Calculated properties

At the optPBE-vdW level, OsLuSi3 [I4mm, No. 107] shows a V/N of 17.3 Å^3/atom.
According to OFR2, InCu3 [Pm-3m, No. 221] has a V/N of 13.6 Å^3/atom.
According to SevenNet-l3i5 (machine-learned potential), γ′-tetracobalt nitride (+0.8% biaxial strain in the (001) plane) has a V/N of 10.4 Å^3/atom.
According to hybrid DFT (HSE06), InAgZr2 [P4/mmm, No. 123] has a V/N of 20.8 Å^3/atom.
According to MACE-MPA-0 (machine-learned potential), PtRhMnSc [F-43m, No. 216] has a V/N of 15.9 Å^3/atom.
According to SevenNet-l3i5+D3(BJ) (machine-learned potential), TaCsOI3Br [P1, No. 1] has a V/N of 33.4 Å^3/atom.
According to DFT (PBEsol), copper chromium diselenide (CuCrSe2) [R3m, No. 160] has a V/N of 18.4 Å^3/atom. Measurements on it find a volume of 18.89 Å³/atom (diffraction).
At the WC level, beta-beryllium monoxide (at 2.5 GPa) shows a V/N of 7.2 Å^3/atom. In experiments on BeO (P42/mnm) at ambient pressure, the volume is 6.97 Å³/atom (diffraction).